Simulation summary

formula  space group  measured  functional  bulk modulus [GPa]
Mn3TeO6  R-3, no. 148  -  r²SCAN+U  130
Ti2NbPd  P4/mmm, no. 123  -  r²SCAN+rVV10  157
CdIn2GeN4  Pmn2_1, no. 31  -  r²SCAN+rVV10  154
Sn3S4  C2/m  -  r²SCAN+rVV10  40
ErMn3Fe3Sn6  P6mm  -  r²SCAN  71
Sc2Ti3Si4  P2_1/c, no. 14  -  r²SCAN  129
CaSc2O4  Pnma, no. 62  -  r²SCAN  158
EuGd2Se4  I-42d  -  r²SCAN  60
Sn3MoO6  C2/c, no. 15  -  r²SCAN+rVV10  32
NdP3O9  C222_1, no. 20  -  r²SCAN+rVV10  78
Li7In2  P-3m1, no. 164  -  r²SCAN  24
rock-salt YTe  -  bulk modulus = 67 GPa (powder, high-pressure energy-dispersive XRD)  r²SCAN+rVV10  69
K3BAs2  C2/c, no. 15  -  r²SCAN  19
Sc2Zr2Co2In5  Pbam, no. 55  -  r²SCAN  88
ullmannite-type BiIrS  -  -  r²SCAN+rVV10  144
rutile-type ZrO2  P4_2/mnm, no. 136  ZrO2 (ZrO2 type, 7-coordinated, P21/c): bulk modulus = 210 GPa  r²SCAN  213